Ga4Zn3Ca2Si in C222 | LDA | average DOS within approximately ±0.4 eV of the Fermi level 0.262 states/eV per atom
In3Pd4Hf in I4/mmm, neutral Pd on the Hf site (PdHf), 32-atom cell | r2SCAN+SOC | average DOS within approximately ±0.4 eV of the Fermi level 0.337 states/eV per atom
Ti3O4 in I4/mmm, S on the O site (SO) (4-fold site), 1 in 20 | LDA | average DOS within approximately ±0.4 eV of the Fermi level 0.424 states/eV per atom
Al3AuPt2Zr3 in P31m, neutral vacancy on the Au sublattice (VAu), 54-atom cell | MGGAC | average DOS within approximately ±0.4 eV of the Fermi level 0.521 states/eV per atom
nickel(II) chromite in I4_1/amd | BEEF-vdW | average DOS within approximately ±0.4 eV of the Fermi level 1.006 states/eV per atom | spin polarization around the Fermi energy 2.51 % | largest local magnetic moment (spin contribution) 2.689 Bohr magnetons; vs expt.: NiCr2O4 (Fddd): ordered moment 1.83 μB (for Ni, 2 K, neutron powder diffraction)
AuAg4In7 in Amm2 | rev-vdW-DF2 | average DOS within approximately ±0.4 eV of the Fermi level 0.374 states/eV per atom
Ti6C2O in P4_2/mnm | PBEsol | average DOS within approximately ±0.4 eV of the Fermi level 0.573 states/eV per atom
AuAsTe4 in C2/m, neutral Au self-interstitial (Au(i)), 36-atom cell | r²SCAN | average DOS within approximately ±0.4 eV of the Fermi level 0.484 states/eV per atom
MoTiW2S8 in Pmm2, neutral vacancy on the S sublattice (VS) (next to 1 Mo and 2 W), 24-atom cell | GFN1-xTB (tight binding) (remark: doubtful: it relaxed to a cell whose proportions differ from the given one's by over 8%) | average DOS within approximately ±0.4 eV of the Fermi level 0.416 states/eV per atom
Zn3AgAu12 in P4/mmm, neutral vacancy on the Au sublattice (VAu) (site 4 of 5), 32-atom cell | PBEsol | average DOS within approximately ±0.4 eV of the Fermi level 0.297 states/eV per atom
Ge2SbSe3 in P-1, Al substituting for Ge (3-fold site), 1 in 12 | vdW-DF | average DOS within approximately ±0.4 eV of the Fermi level 0.232 states/eV per atom
Pt5RuTi2 in Pbam, neutral Ru on the Pt site (RuPt) (site 3 of 3), 32-atom cell | HSE06 | average DOS within approximately ±0.4 eV of the Fermi level 0.401 states/eV per atom
Fe2Nb2Y in I4/mmm, neutral Nb on the Fe site (NbFe), 25-atom cell | r²SCAN | average DOS within approximately ±0.4 eV of the Fermi level 0.779 states/eV per atom
Hf2CSi in P6_3/mmc | HSE06 | average DOS within approximately ±0.4 eV of the Fermi level 0.293 states/eV per atom
SnSi3 in P3m1, Ge on the Sn site (GeSn) (site 2 of 2), 1 in 8 | r2SCAN+SOC | average DOS within approximately ±0.4 eV of the Fermi level 0.066 states/eV per atom
Y5RhAu4 in P4/mmm, neutral Y vacancy (site 2 of 3), 40-atom cell | r²SCAN | average DOS within approximately ±0.4 eV of the Fermi level 0.602 states/eV per atom
C15b Ni4YMg, neutral vacancy on the Mg sublattice (VMg), 24-atom cell | HSE06 | average DOS within approximately ±0.4 eV of the Fermi level 0.549 states/eV per atom
Sn3Ti5 in P6_3/mcm, Hf on the Ti site (HfTi) (15-fold site), 1 in 20 | vdW-DF3-opt1 | average DOS within approximately ±0.4 eV of the Fermi level 0.946 states/eV per atom
iridium dioxide in P4_2/mnm, Mn on the Ir site (MnIr), 1 in 8 | HSE06 (remark: doubtful: the cells may be in different spin or electronic states, so their differences needn't come from the stated change) | average DOS within approximately ±0.4 eV of the Fermi level 0.113 states/eV per atom
ZrNi2Al5 in I4/mmm, Hf substituting for Zr, 1 in 5 | r²SCAN | average DOS within approximately ±0.4 eV of the Fermi level 0.298 states/eV per atom
Pt9Mg2Sb in P4/mmm | r2SCAN+SOC | average DOS within approximately ±0.4 eV of the Fermi level 0.589 states/eV per atom
Ni8PdFeMn2 in Amm2 | HSE12 (remark: doubtful: the cells may be in different spin or electronic states, so their differences needn't come from the stated change) | average DOS within approximately ±0.4 eV of the Fermi level 0.227 states/eV per atom | spin polarization around the Fermi energy -20.14 % | largest local magnetic moment (spin contribution) 4.088 Bohr magnetons
Pt7SrBa2B2 in C2/m, neutral vacancy on the B sublattice (VB), 36-atom cell | r2SCAN+rVV10 | average DOS within approximately ±0.4 eV of the Fermi level 0.293 states/eV per atom
Ta3SrO6 in R3m, neutral vacancy on the Sr sublattice (VSr), 50-atom cell | PBEsol | average DOS within approximately ±0.4 eV of the Fermi level 0.426 states/eV per atom